Formula  Symmetry  System  Theory  Remark  Result  measured
ScPO4 (scandium phosphate)  I-4, no. 82  under biaxial strain of +1.6% in the (001) plane  PET-OMAD-S (machine-learned potential)  -  lowest q = 0 optical phonon frequency ν_opt (minus sign if imaginary) 53.46 1/cm  -
LiAlTe2 (lithium aluminum telluride)  R3m, no. 160  -  AM05  -  mean atomic volume 29.9 Å^3/atom  -
AuTlO2  P63/mmc  -  GGA-PBEsol  doubtful  N(E) within ~0.2 eV of E_F 0.297 states/eV per atom  -
Hf2Si2PBr  P4mm, no. 99  keeping the Hf2Si2PCl lattice  GGA-PBE  -  elastic modulus C44 92.75 GPa  -
rock-salt tantalum nitride  -  -  AM05  -  B_0 361 GPa  TaN (P-6m2): bulk modulus = 351 GPa (powder, in situ high-pressure X-ray diffraction)
SnPtSe4  P-3m1, no. 164  under biaxial strain of -0.5% in the (0001) plane  rVV10  -  lattice strain perpendicular to the (0001) planes 0.843 %  -
SrTiO3  R3m  -  GGA-PBE  -  electron effective mass 0.82 mₑ  SrTiO3 (Pm-3m): electron mass = 1.3 m_e (density-of-states, degenerate n-type, Schottky barrier tunnelling)
MoSSe  -  2D slab, under an in-plane biaxial strain of -3%  HSE06@PBE  -  computed direct band gap 2.087 eV  -